La2TiO5 (Pnma) by r2SCAN+U -> mean atomic volume 15.5 Å^3/atom [measured: volume 15.32 Å³/atom (diffraction)]